[r²SCAN] tetragonal lead orthosilicate in I4/mmm, tetragonal: calculated density = 9.218 g/cm^3, mean distance to the closest neighbouring atom = 2.025 Å, length of lattice vector a = 3.693 Å, c-axis length = 13.38 Å, average nearest-neighbor distance at the 9-coordinate Pb site = 2.675 Å; vs measured: Pb2SiO4 (phase not stated): density 7.6 g/cm³
[r²SCAN] Bi3Sb2Te in P-3m1: formation energy per atom = -0.01 eV per atom
[vdW-DF-C09] trigonal RbMgSbI₆ in P312, trigonal (remark: doubtful: it relaxed to a cell whose proportions differ from the given one's by over 8%; without LO-TO splitting): highest phonon wavenumber at q = 0 (without LO–TO splitting) = 232 cm⁻¹
[r²SCAN] TiNbRu2 in P4/mmm (remark: without LO-TO splitting): highest phonon wavenumber at q = 0 (without LO–TO splitting) = 257 cm⁻¹
[HSEsol] Mn2AlB2 MAB phase in Cmmm, +1% biaxial strain in the (001) plane: volume per atom = 8.8 Å^3/atom; vs measured: unstrained Mn2AlB2 (Cmmm): volume 9.35 Å³/atom (diffraction)
[PBEsol] rhombohedral In₃Al₂N₂P₃ in R3m, rhombohedral, ε = +2.4% along [11̄00], all other strain components zero: E_strained − E_unstrained = 4.956 meV/atom, stress along the uniaxial loading direction (positive for tension) = 3.403 GPa
[PBEsol] tetragonal Ta₂CoRu₅ in I4/mmm, tetragonal: volume per atom = 13.9 Å^3/atom
[HSE06] cubic ScNbRu₄ in F4̄3m, cubic: volume per atom = 15.5 Å^3/atom
[r2SCAN+D3(BJ)] BaSrAu2Si4P6 in Pm: calculated band-gap energy = 1.02 eV
[PBEsol] monoclinic PbMgSSe in C2/m, monoclinic: electron effective mass = 0.28 m_0
[r²SCAN] trigonal Cd₃Mg₃S₅Te in P3m1, trigonal: lowest optical-branch frequency at the BZ center (negative for an imaginary mode) = 21.34 cm⁻¹
[rMS-RPBEl] tetragonal Y₄Ru₃Pd in P4/mmm, tetragonal: formation energy per atom = -0.42 eV per atom
[r²SCAN] Sc2AlHg in Fm-3m, on the lattice of Sc2AlIn: density of electronic states g(E) within roughly 0.2 eV on either side of the Fermi level = 0.744 states/eV per atom, mean Fermi velocity ⟨v_F⟩ = 3.201 10⁵ m/s
[DSH] monoclinic MgZnSeTe in Cc, monoclinic: calculated band-gap energy = 3.26 eV
[EV93] rhombohedral RbPt₂Se₃ in R3̄m, rhombohedral, in the CsPt₂Se₃ lattice: calculated band-gap energy = 1.28 eV
[BLYP] trigonal SrAs₂O₆ in P3̄1m, trigonal: ω_max(Γ) of the simulation cell = 681.9 cm⁻¹
[HSE06] chalcopyrite zinc silicon nitride, (110) in-plane biaxial strain of +2%, no out-of-plane cell relaxation: calculated smallest direct gap = 4.617 eV, E_strained − E_unstrained = 12.91 meV/atom, average in-plane stress (tensile positive) = 9.677 GPa
[LDA] half-Heusler ZrIrSb: lowest optical-branch frequency at the BZ center (negative for an imaginary mode) = 181.8 cm⁻¹
[HSE06] cubic NbRh₂Cu in Fm3̄m, cubic: density of electronic states g(E) within roughly 0.2 eV on either side of the Fermi level = 0.200 states/eV per atom, mean Fermi velocity ⟨v_F⟩ = 5.740 10⁵ m/s
[PBEsol] orthorhombic Mo₅RuPtAl in Pmm2, orthorhombic (remark: without LO-TO splitting): highest phonon wavenumber at q = 0 (without LO–TO splitting) = 359 cm⁻¹
[HISS] orthorhombic Rb₂NbSeBr₃Cl₂ in Fmm2, orthorhombic: calculated smallest direct gap = 2.813 eV
[HSE06] orthorhombic MgZn₃S₄ in Amm2, orthorhombic: calculated smallest direct gap = 3.599 eV; vs measured: Zn0.75Mg0.25S (alloy, P63mc): band gap 3.95 eV (film, 300 K, optical transmission)
[PBEsol] NbGaF6 in P312 (remark: doubtful): electron effective mass = 4.93 m_0
[PET-OMat-S (machine-learned potential)] orthorhombic Ti₂BN in Cmcm, orthorhombic: lowest optical-branch frequency at the BZ center (negative for an imaginary mode) = 180.3 cm⁻¹
[GFN1-xTB (tight binding)] orthorhombic Ga₂Al₂PSbAs₂ in Fmm2, orthorhombic: bulk elastic modulus = 64 GPa
[Stillinger-Weber (force field)] rhombohedral Zn₂SeTe in R3m, rhombohedral: volume per atom = 25.6 Å^3/atom
[HSE06] rhombohedral InAl₄P₃As₂ in R3m, rhombohedral, at p = 1.5 GPa: calculated band-gap energy = 1.81 eV
[SOGGA11] trigonal ZrSiC₂ in P3m1, trigonal, at p = 2.5 GPa (remark: without LO-TO splitting): highest phonon wavenumber at q = 0 (without LO–TO splitting) = 791 cm⁻¹
[r2SCAN+rVV10] hexagonal CdPbSSe in P6̄m2, hexagonal: lowest optical-branch frequency at the BZ center (negative for an imaginary mode) = 30.11 cm⁻¹
[MACE-MPA-0 (machine-learned potential)] hexagonal Ti₃Ir₂Ga₃ in P6̄2m, hexagonal: formation energy per atom = -0.66 eV per atom
[LDA] monoclinic Na₂In₂SeTe₃ in C2, monoclinic: calculated smallest direct gap = 1.268 eV
[AM05] cubic Ti₆Nb₂CN in Fm3̄m, cubic (remark: doubtful: it includes the strain energy of another functional's geometry): formation energy per atom = -0.53 eV per atom